Simulation summary

| crystal | symmetry | system | lab value | method | remark | result |
|---|---|---|---|---|---|---|
| InGaS2 | - | freestanding sheet | - | HSE06 | - | calculated Eg 3.08 eV |
| In3GaSe3S | P3m1 | gallium-site mercury, 1 in 4 | - | PBEsol+D3(BJ) | doubtful | net spin magnetisation per cell 0.164 Bohr magnetons; highest spin moment of any atom 0.007 Bohr magnetons |
| Hf3S3Te2Se | P31m | - | - | PET-MAD-S 1.6 (machine-learned potential) | doubtful: it includes the strain energy of another functional's geometry | formation energy from the elements -1.48 eV atom⁻¹ |
| zinc-blende SiC | - | - | volume = 10.35 Å³/atom (diffraction) | vdW-DF-cx | - | mean atomic volume 10.6 Å³/atom |
| InGa2AsSb2 | I-4m2 | indium-site cadmium, 1 in 5 | - | MACE-MPA-0 (machine-learned potential) | - | ΔE_sub 0.16 eV |
| Al5P3As2 | I-4m2 | neutral vacant arsenic site, 50-atom cell | - | r2SCAN | - | net spin magnetisation per cell 1 Bohr magnetons; highest spin moment of any atom 0.051 Bohr magnetons |
| HfVS4 | P2/m | - | - | PBE | - | calculated Eg 0.00 eV |
| SiO2 | C222_1 | (110) slab, 12.9 Å film | SiO2 (amorphous): ionisation energy = 9.4 eV | HSEsol | - | ionization energy 8.00 eV |
| AuGa8Sb | C2 | neutral antimony antisite on the gallium site (7-fold site), 30-atom cell, from the pure elements | - | r2SCAN | doubtful: it includes the strain energy of another functional's geometry | defect formation enthalpy ΔHf 0.09 eV |
| Sb4S3SeTe2 | - | antimony-site tin (site 3 of 4) in a sheet, 1 in 16 | - | PBEsol | doubtful | electron affinity χ 4.98 eV |
| A-La2O3 | - | (11-20) slab, 3.9 Å film | - | PBE | doubtful: it includes the strain energy of another functional's geometry | surface formation energy 0.80 J m-2 |
| Pd4TeSeS6 | P1 | - | - | r2SCAN | doubtful: it includes the strain energy of another functional's geometry | ΔH_mix relative to Pd2SeS3 (Pc) and Pd2TeS3 (Pc) -5.352 meV atom⁻¹ |
| NaTaO3 | R3c | (11-20) slab, 8.2 Å film | - | CHGNet 0.3.0 (machine-learned potential) | - | surface formation energy 0.97 J m-2 |
| Fe3Ni4 | R-3m | - | - | r2SCAN | - | density of states within about 0.4 eV of the Fermi energy 0.815 states/eV per atom; degree of spin polarisation around EF -67.16 %; highest spin moment of any atom 2.850 Bohr magnetons |
| rhombohedral Bi2Se3 | R-3m | As substituting for Se (3-fold site), 8.33% As | - | PBE+D3(BJ) | - | cell length a 4.123 Å; lattice constant c 28.16 Å; doped-site bond distance d_avg, averaged over the 3 nearest neighbours 2.840 Å; relative change in volume per atom -1.654 % |
| CdHgTe2 | P3m1 | (11-20) slab, 11.5 Å film | - | PBE+D3 | - | surface formation energy 0.26 J m-2 |
| W2Mo2SeSTe6 | Cm | - | - | LDA | doubtful: it includes the strain energy of another functional's geometry | formation energy from the elements -0.28 eV atom⁻¹ |
| Ga2AlPAs2 | P3m1 | neutral gallium antisite on the arsenic site (next to 3 Al and 1 Ga), 24-atom cell, from the pure elements | - | PBEsol | doubtful | defect formation enthalpy ΔHf 2.38 eV |
| Sn3ZnO4 | Pmm2 | freestanding sheet, 2 layers | - | LDA | doubtful | ionization energy 4.03 eV |
| gamma′-Ni3Ga | - | (111) slab, 8.3 Å film | - | PBE | - | electron work function 4.78 eV |
| Ti2CN | R-3m | neutral N vacancy, 28-atom cell, from the pure elements | - | r2SCAN | - | defect formation enthalpy ΔHf 2.80 eV |
| Ga2AlAs3 | Imm2 | (010) slab, 18.1 Å film | - | optB88-vdW | - | calculated Eg 0.89 eV |
| 2H-TaS2 | P6_3/mmc | - | - | PBE+D3(BJ) | doubtful | density of states within about 0.4 eV of the Fermi energy 0.609 states/eV per atom |
| Pt3TeS3Se2 | Cm | platinum-site indium (next to 3 S, 1 Se and 2 Te), 1 in 9 | - | rev-vdW-DF2 | - | cell length a 11.98 Å; unit-cell edge length b 3.740 Å; lattice constant c 8.254 Å; doped-site bond distance d_avg, averaged over the 6 nearest neighbours 2.729 Å; relative change in volume per atom 3.369 % |